Calculated properties

1. K2La2BiSb (Pmm2), 2/2 superlattice: MACE-MPA-0 (machine-learned potential) volume 36 Å3/atom
2. HfZrTa2Se8 (P2/m): rev-vdW-DF2 volume 23 Å3/atom
3. Na2GaAlO4 (P-3m1): MACE-MPA-0 (machine-learned potential) volume 12 Å3/atom
4. Ga4PAsBiSb (Cm), 1/1 superlattice: DFT (LDA) volume 25 Å3/atom
5. CuAuAgIn (P4/mmm), 2/2 superlattice: PET-MAD-S 1.6 (machine-learned potential) volume 17 Å3/atom
6. AlInGa4P6 (P3m1), 2/2 superlattice: DFT-PBEsol volume 21 Å3/atom
7. AgTaO3 (silver tantalate) (R-3c): MACE-MPA-0 (machine-learned potential) volume 13 Å3/atom; vs experiment: AgTaO3 (R3c): volume 12.10 Å³/atom (diffraction)
8. face-centered cubic palladium: r²SCAN+rVV10 volume 15 Å3/atom; vs experiment: volume 14.75 Å³/atom (diffraction)